Formula & Symmetry & Case & measured & Method & Volume [A^3/atom] \\
\hline
Pd3Pt4Ti & I4/mmm, #139 & - & - & r2SCAN meta-GGA & 15.1 \\
ordered ZnSe0.25S0.75 & I-42m, #121 & - & - & r2SCAN meta-GGA & 20.3 \\
Fe4LiNi15 & P4/mmm, #123 & - & - & r2SCAN meta-GGA & 10.8 \\
N2TeTh2 & I4/mmm, #139 & - & volume = 21.81 Å³/atom (diffraction) & r2SCAN meta-GGA & 22.2 \\
Ir3Tc & P63/mmc, #194 & - & - & r2SCAN meta-GGA & 14.1 \\
CuLa3Se7Sn & P63, #173 & - & - & HSE06 hybrid DFT & 26.5 \\
F2SSr2 & P-3m1, #164 & - & - & r2SCAN meta-GGA & 20.7 \\
CoAlSi & Pnma & - & - & r2SCAN meta-GGA & 13.3 \\
AsNb & I41md, #109 & - & volume = 17.39 Å³/atom (diffraction) & r2SCAN meta-GGA & 17.6 \\
BiLiRh2 & Fm-3m, #225 & - & - & r2SCAN+rVV10 & 15.4 \\
Co6O25Sr12Zn2 & C2/m, #12 & - & - & r2SCAN+U & 13.3 \\
Sn5Te6 & C2/m & - & - & r2SCAN+rVV10 & 32.1 \\
Mg2NbN3 & C2/m & - & - & r2SCAN meta-GGA & 10.4 \\
YPtCu & Pnma & - & - & r2SCAN meta-GGA & 18.6 \\
C6N6O3 & P63/m, #176 & - & - & r2SCAN+D4 & 14.1 \\
nickelskutterudite (As3Ni) & Im-3, #204 & - & - & r2SCAN+rVV10 & 17.9 \\
Cu2MoO5 & C2/m, #12 & - & - & r2SCAN+U+rVV10 & 13.1 \\
YTiSi & F-43m & - & - & r2SCAN meta-GGA & 23.0 \\
Li5O5Sb & C2/m, #12 & - & volume = 9.64 Å³/atom (diffraction) & r2SCAN meta-GGA & 9.7 \\
CeGeTi & I4/mmm, #139 & - & - & r2SCAN meta-GGA & 22.9 \\
CaGeN2 & I-42d & - & - & r2SCAN meta-GGA & 13.1 \\
STe2Zn3 & P3m1, #156 & - & - & r2SCAN+rVV10 & 25.2 \\
Fe3Ge2Si & P6/mmm & - & - & r2SCAN meta-GGA & 14.1 \\
Al9Co2 & P21/c, #14 & - & - & r2SCAN meta-GGA & 14.7 \\
CuScSe2 & I-42d, #122 & - & - & r2SCAN+rVV10 & 23.9 \\
CoCuSn2Zr2 & I-42d, #122 & - & - & r2SCAN meta-GGA & 19.4 \\
orthorhombic perovskite AlO3Sc & - & - & volume = 9.30 Å³/atom (293 K, diffraction) & r2SCAN meta-GGA & 9.3 \\
InAlO2 & R-3m & - & - & r2SCAN meta-GGA & 11.7 \\
Bi2In2Te5 & Cm, #8 & - & - & HSEsol & 32.9 \\
Al3Ca2FeSc2 & P4/mmm, #123 & - & - & r2SCAN meta-GGA & 21.7 \\
Ti2VO5 & C2/c & - & - & r2SCAN meta-GGA & 10.5 \\
Ga2In3O14Sc3Ta & P321, #150 & ISPIN = 1 & - & r2SCAN meta-GGA & 12.7 \\